Simulation summary

| Formula | Space group | Case | Functional | Remark | Result | measured |
|---|---|---|---|---|---|---|
| GeSiO4 | P21/c | (010) surface, t_film = 8.6 Å | PBEsol | - | mean distance to the nearest neighbour 1.768 Å; distance between the film's outermost nuclei 8.375 Å; shortest distance between two atoms 1.710 Å | - |
| MoCo3 | Pm-3m | - | r2SCAN | - | density of states within about 0.2 eV of the Fermi level 0.498 states/eV per atom; mean Fermi velocity 3.033 10⁵ m/s; spin polarisation near the Fermi level 0.61 %; largest spin moment on one atom 0.503 μB | - |
| Ni2HfTiO6 | R3 | - | r2SCAN | - | shear modulus (Hill average) 81.45 GPa; Young's modulus (Hill average) 213.5 GPa; largest spin moment on one atom 1.649 μB; energy of mixing from NiTiO3 and NiHfO3 in the R-3 structure 1.711 meV/atom; Poisson's ratio (Hill average) 0.310; longitudinal speed of sound in a polycrystal 6.559 km/s | - |
| GaAl4P5 | I-4 | neutral P vacancy (next to 4 Al), 30-atom cell | PBE | - | net spin moment of the cell 0.999 μB; largest spin moment on one atom 0.036 μB | - |
| Y2ZnS4 | Fd-3m | - | PET-OMat-S+D3(BJ) (machine-learned potential) | - | shear modulus (Hill average) 27.62 GPa; Young's modulus (Hill average) 73.36 GPa; elastic constant C11 101.0 GPa; elastic constant C12 56.23 GPa; elastic constant C44 31.80 GPa; Poisson's ratio (Hill average) 0.328 | - |
| Al2PAs | R3m | neutral P vacancy defect (site 2 of 2), 32-atom simulation cell, with respect to the elemental phases | PBE | - | formation energy 3.97 eV | - |
| NaTaO3 | R-3 | - | LDA | doubtful: it includes the strain energy of another functional's geometry | formation energy -2.93 eV/atom | NaTaO3 (orthorhombic perovskite, Pnma): formation enthalpy = -1378 kJ/mol (powder, 298 K, oxide melt solution calorimetry with thermochemical cycle) |
| zinc blende CuCl | F-43m | - | SCAN | doubtful: it includes the strain energy of another functional's geometry | formation energy -0.53 eV/atom | formation enthalpy = -134.7 kJ/mol (zincblende, 298 K) |